Calculated properties

| Formula | Space group | Case | Functional | Remark | Result | observed |
|---|---|---|---|---|---|---|
| rhombohedral HfSn₃S₈ | R-3m | +0.5% (0001) biaxial strain | DFT-PBEsol | - | conduction-band effective mass 0.42 m_0 | - |
| rhombohedral GeSb₂Te₄ | R-3m | +0.5% (0001) biaxial strain | DFT-PBEsol | - | length of lattice vector a 4.267 Å; c-axis length 38.60 Å; ρ 6.764 g/cm³; mean nearest-neighbour (NN) spacing 2.987 Å; minimum first-shell distance around Te 2.938 Å; maximum distance from Te to its first-shell neighbors 3.246 Å | unstrained GeSb2Te4 (R-3m): a = 4.25, c = 41 Å (selected-area electron diffraction); unstrained GeSb2Te4 (stable, layered, R-3m): density 6.467 g/cm³ (calculated from lattice parameters) |
| orthorhombic NbWO₄ | Cmmm | - | DFT-PBE | - | heat of formation -2.16 eV/atom | - |
| rhombohedral Mn₂S₃ | R-3c | - | CHGNet 0.3.0 (machine-learned potential) | not the ground state | V/N 14.7 Å³ per atom | - |
| cubic InTe | F-43m | - | DFT-PBE | doubtful: it includes the strain energy of another functional's geometry | total-energy difference E − E_I4/mcm 150.4 meV atom⁻¹ | - |
| orthorhombic ordered Zr₀.₅Ti₀.₅O₂ | Cmmm | +0.8% (100) biaxial strain | DFT-PBEsol | - | lowest zone-center optical phonon frequency (negative if imaginary) -216.6 1/cm | - |
| 3R delafossite CuYO₂ | - | [0001], [1-100] shear strain component = +2.25% | GLLB-SC | - | calculated bandgap 4.91 eV | unstrained CuYO2 (phase not stated): optical gap 3.5 eV |
| CdBr₂ | - | 2D sheet | DFT (LDA) | - | CBM depth below vacuum 4.22 eV | - |
| rhombohedral GaAlO₃ | R3c | +1% (0001) biaxial strain | GW (G₀W₀@PBEsol) | - | calculated bandgap 6.31 eV | GaAlO3 (alloy, R-3c): band gap 6.45 eV (film, XPS energy-loss onset) |
| hexagonal SrGa₂ | P6/mmm | - | DFT-PBE | - | D(E) averaged from about 0.2 eV below to about 0.2 eV above E_F 0.468 states/eV per atom; average Fermi velocity 5.153 10⁵ m/s | - |
| hexagonal ZnS | P6₃/mmc | - | PBE+D3(BJ) | doubtful: it includes the strain energy of another functional's geometry | total-energy difference E − E_R3m 274.4 meV atom⁻¹ | - |
| hexagonal LaY₂ | P-6m2 | - | DFT-PBEsol | - | D(E) averaged from about 0.2 eV below to about 0.2 eV above E_F 1.822 states/eV per atom | - |
| rhombohedral ordered TiS₁.₅Te₀.₅ | R-3m | - | SevenNet-l3i5 (machine-learned potential) | - | lowest zone-center optical phonon frequency (negative if imaginary) 56.71 1/cm | - |
| trigonal ordered Mg₀.₅Zn₀.₅O | P3m1 | uniaxially strained by -3% along [0001], zero transverse strain | DFT-PBE | - | lowest zone-center optical phonon frequency (negative if imaginary) 132.0 1/cm; mean high-frequency relative permittivity 3.736 | - |
| Hf₃S₄Se₂ | - | 2D sheet, uniaxially strained in-plane by +1%, normal to a shortest lattice vector, remaining dimensions unchanged | DFT-PBE | - | directionally averaged hole effective mass (harmonic mean) 0.220 m_0; energy relative to the unstrained structure 0.844 meV atom⁻¹; 2D uniaxial stress σ (positive in tension) 0.748 N/m | - |
| monoclinic ordered Zr₀.₅Ti₀.₅NiSi₂ | Pm | +3% (010) biaxial strain | rSCAN | - | D(E) averaged from about 0.2 eV below to about 0.2 eV above E_F 0.320 states/eV per atom | - |
| cubic Mg₂Sn | - | - | DFT-r2SCAN | - | G_H 35.33 GPa; isotropic Young's modulus in the Voigt–Reuss–Hill (VRH) scheme 84.56 GPa; elastic constant C11 86.94 GPa; elastic constant C12 26.20 GPa; elastic constant C44 39.09 GPa; isotropic Poisson ratio (VRH) 0.197 | shear modulus 34.2 GPa (Voigt average from measured stiffnesses), C11 82 GPa, C12 20.8 GPa, C44 36.6 GPa (300 K) |
| trigonal GeSSe | P3m1 | - | r2SCAN+rVV10 | - | lowest zone-center optical phonon frequency (negative if imaginary) 150.0 1/cm | - |
| β-SiC | - | -1% (111) biaxial strain | DFT-PBEsol | - | V/N 10.2 Å³ per atom | unstrained SiC (F-43m): volume 10.35 Å³/atom (diffraction) |
| rhombohedral ordered CdSe₀.₅Te₀.₅ | R3m | - | WC | - | heat of formation -0.45 eV/atom | - |
| hexagonal Zr₃Al₃C₅ | P6₃/mmc | +2% (0001) biaxial strain | DFT-r2SCAN | - | length of lattice vector a 3.415 Å; c-axis length 27.37 Å; ρ 4.981 g/cm³; mean nearest-neighbour (NN) spacing 2.164 Å; minimum first-shell distance around Zr 2.328 Å; maximum distance from Zr to its first-shell neighbors 2.519 Å | unstrained Zr3Al3C5 (P63/mmc): a = 3.347, c = 27.642 Å (powder, X-ray diffraction), density 5.02 g/cm³ (ceramic) |
| tetragonal SrTiO₃ | P4mm | - | GW (G₀W₀@LDA) | - | calculated bandgap 3.45 eV | SrTiO3 (perovskite, Pm-3m): band gap 3.3 eV |
| orthorhombic ordered Ge₀.₂₅Si₀.₇₅ | Pmn2₁ | - | DFT (LDA) | - | calculated bandgap 0.41 eV | - |
| TiBr₂ | - | 2D sheet, uniaxially strained by +1.2% along a shortest lattice vector | PBEsol+SOC | - | CBM depth below vacuum 4.17 eV | - |